First-principles data

calcium zirconium oxide CaZrO3 (space group I4/mcm, No. 140), same cell size and shape as SrZrO3 by TASK → calculated bandgap 4.95 eV
WSi (space group P213), +1.5% uniaxial strain along [111] by HSE06 → calculated bandgap 0.00 eV
Rh-Ga compound RhGa (space group P2_13, No. 198), (001)-plane biaxial strain: +2%, cell clamped out of plane by optPBE-vdW → calculated bandgap 0.00 eV
calcium yttrium iron oxide CaYFe2O5 (space group P4/mmm, No. 123), same cell size and shape as BaYFe2O5 by HSE12s → calculated bandgap 0.00 eV
ScAg5 (space group C2/m), +2% biaxial strain in the (010) plane, other dimensions held by HSEsol → calculated bandgap 0.00 eV
MgAl2GeO6 (space group P-3m1), -1.6% biaxial strain in the (0001) plane by r2SCANh → calculated bandgap 1.92 eV
Rh, under biaxial strain of -2% in the (110) plane by HSE06 → calculated bandgap 0.00 eV; vs experimental value: unstrained Rh (Fm-3m): band gap = 0 eV (a metal, no gap)
Y-Sc-Pd compound YSc2Pd3 (space group P4/mmm, No. 123), P = 10 GPa by SCAN → calculated bandgap 0.00 eV
Ta-Nb-Ni compound TaNbNi4 (space group P-3m1, No. 164) by PBEsol → calculated bandgap 0.00 eV
Mn-Ta-Mo-Ir compound MnTaMoIr (space group P4_2/mmc, No. 131) by PBEsol+DMFT → calculated bandgap 0.00 eV
TiNbSi2As2 (space group P4mm, No. 99) by HSEsol → calculated bandgap 0.00 eV
Mg-Y compound MgY2 (space group I4/mmm, No. 139), same cell size and shape as MgLa2 by HSE06 → calculated bandgap 0.00 eV
molybdenum tungsten silicide Mo3W3Si2 (space group R32, No. 155), under biaxial strain of -1% in the (0001) plane by HSEsol+SOC → calculated bandgap 0.00 eV
indium aluminum sulfide InAlS3 (space group R3c, No. 161), under biaxial strain of +2% in the (0001) plane by HSE06@PBE → calculated bandgap 2.38 eV
sodium magnesium mercury fluoride Na2MgHgF6 (space group R3, No. 146), R3 atomic arrangement with 77% mixed pairs by B3LYP → calculated bandgap 5.00 eV
Nb-W-Ta-Mo compound Nb3W6Ta2Mo (space group Immm, No. 71), P = 3 GPa by r2SCAN+SOC → calculated bandgap 0.00 eV
potassium uranium selenide KU2Se6 (space group Immm, No. 71) by PBEsol → calculated bandgap 0.00 eV
Pb2ZnSn3S6 (space group C2/m), on the lattice of Pb2CdSn3S6 by HSE06 → calculated bandgap 0.79 eV
hafnium cobalt nickel germanide Hf4CoNi3Ge4 (space group I-42m, No. 121), under biaxial strain of +2% in the (001) plane by GAM → calculated bandgap 0.00 eV
strontium vanadium nitride Sr3VN3 (space group Cmcm, No. 63) by GW (G0W0@HSE06) → calculated bandgap 1.95 eV
Pb2Si7C (space group R3m, No. 160) by r2SCAN → calculated bandgap 0.00 eV
CsCrAs2S7 (space group C2, No. 5) by HISS (remark: not the ground state) → calculated bandgap 3.11 eV
CaNi2GeSi (space group P4/nmm, No. 129) by HISS → calculated bandgap 0.00 eV
B2 VRu (space group Pm-3m), at 12 GPa by r2SCAN → calculated bandgap 0.00 eV; vs experimental value: VRu (CsCl type, Pm-3m) at ambient pressure: band gap = 0 eV (a metal, no gap)
beryllium mercury telluride Be4HgTe5 (space group I-4m2, No. 119) by PBEsol → calculated bandgap 1.16 eV
tin titanium oxide Sn2TiO4 (space group P4_2/mbc, No. 135), under biaxial strain of +1.5% in the (001) plane by PBE0 → calculated bandgap 2.77 eV; vs experimental value: unstrained Sn2TiO4 (P42/mbc): band gap = 1.5 eV (powder, surface photovoltage spectroscopy)
sodium cadmium lead oxide Na2CdPbO4 (space group P2/m, No. 10) by TPSSh → calculated bandgap 1.50 eV
MoSn2Se3Te3 (space group P3m1, No. 156) by PBEsol+DMFT → calculated bandgap 0.00 eV
Ru-Al-Cu-Ni compound Ru6Al4CuNi (space group P3m1, No. 156) by HSE06 → calculated bandgap 0.00 eV
Ti2FeIr2CoAl2 (space group P-4m2, No. 115) by HSE06 → calculated bandgap 0.00 eV
Sr2Ca2Sb2Te (space group I4/mmm, No. 139) by LDA → calculated bandgap 0.39 eV
Nb4Ir4Ga2BiSb (space group I-4, No. 82), +2.25% [110]/[001] shear strain by r2SCANh+SOC → calculated bandgap 1.14 eV